Calculated properties

In experiments on unstrained Y (P63/mmc), the volume is 33.01 Å³/atom (diffraction). When hcp yttrium in P63/mmc (+1% biaxial strain in the (0001) plane) is calculated with PBEsol, the cell volume per atom is 32 Å³ per atom.

When NiAl2 in P-3m1 is calculated with PBE, the cell volume per atom is 14 Å³ per atom.

In experiments on TaC (Fm-3m), the volume is 11.04 Å³/atom (diffraction). We ran r2SCAN on rock-salt tantalum(IV) carbide in Fm-3m and found that its cell volume per atom is 11 Å³ per atom.

We ran GFN1-xTB (tight binding) on In2AlP3 in I-4m2 and found that its cell volume per atom is 25 Å³ per atom.

We ran r2SCAN on ScP2 in P6/mmm and found that its cell volume per atom is 17 Å³ per atom.

Experiment gives unstrained SrS (Fm-3m) a volume of 27.27 Å³/atom (diffraction). When rock-salt strontium monosulfide in Fm-3m (+0.75% biaxial strain in the (001) plane) is calculated with PBEsol, the cell volume per atom is 27 Å³ per atom.

We ran PBEsol on Ta2VB6 in R-3m and found that its cell volume per atom is 9 Å³ per atom.

Experimentally, unstrained Pd (Fm-3m) has a volume of 14.71 Å³/atom (diffraction). When Pd in Fm-3m (-1% biaxial strain in the (001) plane) is calculated with GFN1-xTB (tight binding), the cell volume per atom is 16 Å³ per atom.

As measured, Mg3Sb2 (P-3m1) at ambient pressure has a volume of 26.18 Å³/atom (diffraction). When Mg3Sb2 in P-3m1 (at 1 GPa) is calculated with PBEsol, the cell volume per atom is 25 Å³ per atom.

When HfTi2N3 in I4/mmm is calculated with r2SCAN, the cell volume per atom is 10 Å³ per atom.

We ran PBEsol on vacancy-ordered double perovskite Rb2TeBr6 in Fm-3m and found that its cell volume per atom is 34 Å³ per atom.

As measured, BN (F-43m) has a volume of 5.91 Å³/atom (diffraction). We ran PBEsol on w-BN in P63mc and found that its cell volume per atom is 6 Å³ per atom.

When Ir2B in Fm-3m is calculated with r2SCAN, the cell volume per atom is 12 Å³ per atom.

When BPO4 (I-4) is measured, the volume is 10.38 Å³/atom (diffraction). We ran MACE-MPA-0+D3(BJ) (machine-learned potential) on cristobalite-type boron orthophosphate in I-4 and found that its cell volume per atom is 11 Å³ per atom.

Experiment gives ScAg (Pm-3m) a volume of 19.86 Å³/atom (diffraction). We ran PET-OMat-S (machine-learned potential) on CsCl-type ScAg and found that its cell volume per atom is 20 Å³ per atom.

When SrMg2Si2 in P-3m1 is calculated with PBEsol, the cell volume per atom is 25 Å³ per atom.